Calculated properties

Crystal, Space group, Case, Method, Remark, Result, experiment
SSn4Te3, "Pmn21, no. 31", -, HSE06 hybrid DFT, -, volume 31.6 Å³/atom, -
AsCa2NZn, "P21/m, no. 11", -, "the study of doping limits (r2SCAN, against HSE06's band edges)", -, n-type doping limit below the conduction-band bottom 0.09 eV; p-type doping limit above the valence-band top -0.58 eV, -
Rb3TlO3, P21/c, -, r2SCAN meta-GGA, -, calculated band gap 1.95 eV, -
GdTe6Th, "Amm2, no. 38", -, r2SCAN meta-GGA, -, shear modulus 18 GPa; Young's modulus 46 GPa, -
Al3CoLaSi, "Pmma, no. 51", -, r2SCAN meta-GGA, -, energy of formation -0.44 eV/atom, -
gamma-cobalt metavanadate, -, -, r2SCAN+U, -, energy of formation -2.12 eV/atom, -
NdCrO3, Pnma, -, r2SCAN+U, -, elongation of the equilibrium shape 1.03; flatness of the equilibrium shape 1.03; share of the equilibrium shape on its main form of face 68 %; mean surface energy of the equilibrium shape 1.66 J/m²; formation energy of a 5 nm particle -3.001 eV per atom; sphericity of the equilibrium shape 0.921, -
MgPd2Sn2(101), "Pmmn, no. 59", -, r2SCAN meta-GGA, -, surface energy 0.94 J/m2, -
Rb2MgCl4, I4/mmm, -, r2SCAN+rVV10, -, volume 28.2 Å³/atom, -
Fe6GeSi, "P4/mmm, no. 123", -, r2SCAN meta-GGA, -, volume 11.6 Å³/atom, -
MgO6Sr2Te, "C2/m, no. 12", -, "derived from HSE06, and from the study of doping limits (r2SCAN, against HSE06's band edges)", -, span between the two doping limits 3.24 eV, -
O9S2Sb2, "P41212, no. 92", -, DFT (PBEsol), -, bulk modulus 15 GPa, -
AsO3Sc, "R3m, no. 160", "neutral vacancy on the oxygen sublattice (V_O), oxygen-rich environment", r2SCAN meta-GGA, -, defect formation energy 4.76 eV, -
Ca4CrN4, "Pnma, no. 62", -, r2SCAN meta-GGA, -, volume 16.5 Å³/atom, -
rhombohedral praseodymium aluminate, -, -, HSE06 hybrid DFT, 4f levels left out, calculated least direct gap 5.55 eV; calculated band gap with spin-orbit coupling 5.47 eV, -
Co3InN, "Pm-3m, no. 221", -, the RPA on formation and cohesion (on r2SCAN's orbitals), from ferromagnetic hcp Co and fcc In, formation energy by the RPA -0.01 eV per atom, -
MgSr, "Pm-3m, no. 221", -, r2SCAN+rVV10, -, energy of formation -0.05 eV/atom, -
A15 triniobium tin, -, -, DFT-LDA, -, energy of formation -0.21 eV/atom, "NbSn0.3333 (alloy, Pm-3n): formation enthalpy = -21.59 kJ/mol (298 K, Knudsen effusion mass spectrometry at high temperature)"
CaIr4La8, "C2/m, no. 12", -, r2SCAN meta-GGA, -, energy of formation -0.62 eV/atom, -
Hf27N54NbZr26, "P-1, no. 2", -, r2SCAN meta-GGA, -, volume 11.8 Å³/atom, -
C6Nb5Zr, "C2/m, no. 12", -, DFT-LDA, -, shear modulus 217 GPa; Young's modulus 530 GPa, -
ZrSe3 (zirconium triselenide), "P21/m, no. 11", -, r2SCAN+rVV10, -, bulk modulus 38 GPa, -
Ca2BiF2, I4/mmm, -, r2SCAN meta-GGA, -, energy of formation -2.94 eV/atom, -
SeSi2, "Cmcm, no. 63", palladium interstitial defect (Pd_i), "the study of a defect (r2SCAN+rVV10, against HSE06's band edges)", -, "defect's formation energy in mid-gap, under the growth that favours it 1.52 eV; interstitial's formation energy in mid-gap, from its element 0.48 eV", -